{"formula": "tetragonal zirconium tin sulfide (ZrSnS4)", "sg": "#115", "xc": "DFT-PBEsol", "ΔHf [eV per atom]": -0.84}
{"formula": "cubic NbMnCoAl intermetallic", "sg": "#216", "xc": "DFT-PBE", "ΔHf [eV per atom]": -0.36}
{"formula": "matlockite-type neodymium oxychloride", "case": "+1.5% [100] uniaxial strain", "xc": "DFT-PBEsol", "calculated energy band gap [eV]": 0.00, "lab value": "NdOCl (P4/nmm): band gap = 4.57 eV (nanostructure)"}
{"formula": "tetragonal GaAlBi2 intermetallic", "sg": "#115", "xc": "PET-OMAD-S (machine-learned potential)", "bulk modulus B [GPa]": 41}
{"formula": "CuAu-I-type Ga2SbAs", "case": "under biaxial strain of +2.25% in the (100) plane", "xc": "DFT-r2SCAN", "energy difference ΔE with respect to the unstrained lattice [meV/atom]": 10.54, "mean in-plane stress σ∥ (positive = tensile) [GPa]": 2.780}
{"formula": "geikielite (MgTiO3)", "sg": "R-3", "xc": "DFT-PBE", "remark": "doubtful: it includes the strain energy of another functional's geometry", "ΔHf [eV per atom]": -2.95, "lab value": "formation enthalpy = -1573 kJ/mol (geikielite, rhombohedral, 298 K)"}
{"formula": "GaSe", "case": "sheet, -3% uniaxial strain in its plane, at right angles to a shortest lattice vector", "xc": "r2SCAN+D3(BJ)-ATM", "electron affinity (EA) [eV]": 3.56}
{"formula": "rhombohedral Sr2Au3Sb3O8", "sg": "#155", "xc": "DFT-PBE", "crystallographic density Dx [g cm⁻³]": 8.294, "mean NN distance [Å]": 2.258, "unit-cell edge length a [Å]": 8.900, "unit cell dimension c [Å]": 11.03, "average distance from the Sr site to its 8 nearest neighbors [Å]": 2.738}
{"formula": "rhombohedral Ni3PSn2Cl", "sg": "#160", "case": "-1% [11-20] uniaxial strain", "xc": "DFT-PBE", "unit-cell edge length a [Å]": 5.505, "unit cell dimension c [Å]": 13.61, "crystallographic density Dx [g cm⁻³]": 6.739, "mean NN distance [Å]": 2.336, "smallest first-neighbour distance of tin [Å]": 2.650, "largest Sn–ligand distance in the first coordination shell [Å]": 3.277}
{"formula": "orthorhombic RbYOTe", "sg": "#25", "case": "under biaxial strain of -2.25% in the (001) plane", "xc": "DFT-PBEsol", "largest Y–ligand distance in the first coordination shell [Å]": 2.127, "relative change in the (001) interplanar spacing [%]": 3.445}
{"formula": "rhombohedral GaAlNSb", "sg": "#160", "xc": "rev-vdW-DF2", "remark": "doubtful", "avg. Fermi velocity vF [10⁵ m/s]": 9.106}
{"formula": "orthorhombic Sn3Ge5C2", "sg": "#44", "xc": "MACE-MPA-0 (machine-learned potential)", "Debye temperature (elastic) [K]": 229.1}